[rev-vdW-DF2] tellurobismuthite (bismuth telluride): theoretical energy band gap = 0.31 eV [measured: band gap 0.15 eV (0 K)]
[HSE06] caesium oxide in Pbcn: theoretical energy band gap = 2.62 eV [measured: Cs2O (R-3m): band gap 2.0 eV (approximate)]
[r2SCAN+D4] selenium monobromide in R-3: theoretical energy band gap = 1.40 eV
[HSE06] H-LaBO3 in P21/m: theoretical energy band gap = 6.26 eV
[HSE06] Mg₃SeO₆ in R3: theoretical energy band gap = 4.61 eV
[HSE06] Ho₄ScO₅Br₅ in P4/ncc (remark: 4f levels left out): theoretical energy band gap = 5.56 eV
[r2SCAN+rVV10] HeLiBr in P6₃mc: theoretical energy band gap = 6.90 eV
[an optimally tuned hybrid with spin-orbit coupling] spinel ZnSc₂S₄: theoretical energy band gap = 1.94 eV [measured: band gap 2.07 eV (powder, diffuse reflectance)]
[r2SCANh] YCuOS in P4/nmm: theoretical energy band gap = 2.67 eV
[HSE06] La₂Ag₂O₂Br₅ in C2/m: theoretical energy band gap = 1.90 eV
[HSE06] KNaCuAs in Amm2: theoretical energy band gap = 1.21 eV
[r2SCAN+U] Ca₇Fe₂O₁₀ in I4/mmm: theoretical energy band gap = 2.33 eV
[r2SCANh] LiBeB3N4 in Pm: theoretical energy band gap = 4.78 eV
[HSE06] Th₃O₄TeSe in I4mm: theoretical energy band gap = 1.68 eV
[HSE06] magnesium metastannate in R3c: theoretical energy band gap = 4.23 eV [measured: MgSnO3 (phase not stated): optical gap 3.38 eV (film, direct allowed, spray-deposited from 1:1 Mg:Sn solution, annealed at 500 C, Tauc plot)]
[HSE06] KAuCl₂ in I4/mcm: theoretical energy band gap = 3.55 eV
[HSEsol] Tl2ZrO3 in Cmcm: theoretical energy band gap = 2.76 eV
[DD-r2SCANH] Be₄OF₆ in R3: theoretical energy band gap = 14.72 eV
[r2SCAN] Fe₂TiO₆ in P3: theoretical energy band gap = 1.08 eV
[r2SCAN+rVV10] defect chalcopyrite cadmium thiogallate: theoretical energy band gap = 2.76 eV [measured: band gap 3.44 eV (298 K, direct; nature of gap disputed, absorption)]
[HSE06] KSb4F13 in I-4: theoretical energy band gap = 6.12 eV
[PBEsol] LaYPd₆ in Fm-3m: theoretical energy band gap = 0.00 eV
[HSE06] PrBS₃ in P-1 (remark: 4f levels left out): theoretical energy band gap = 3.16 eV
[HSE06] CsMg2AuBi2 in I4/mmm: theoretical energy band gap = 0.54 eV
[r2SCAN+rVV10] Li₄CoO₂F₃ in R-3m: theoretical energy band gap = 2.17 eV
[r2SCAN] GdReB₂ in Pnma: theoretical energy band gap = 0.00 eV
[PBE] LiPd3 in Fm-3m: theoretical energy band gap = 0.00 eV
[PBEsol] Rb₄Pb₃P₄S₁₅ in P1: theoretical energy band gap = 2.03 eV
[HSE06] CsCu₂Br₃ in Cmcm: theoretical energy band gap = 2.99 eV [measured: optical gap 3.89 eV (powder, photoluminescence excitation peak at room temperature)]
[HSE06] Rb2HfO3 in C2/m: theoretical energy band gap = 4.92 eV
[HSE06] AuBr in Cmme: theoretical energy band gap = 2.33 eV
[r2SCAN+rVV10] Rh3Zn5 in Cmmm: theoretical energy band gap = 0.00 eV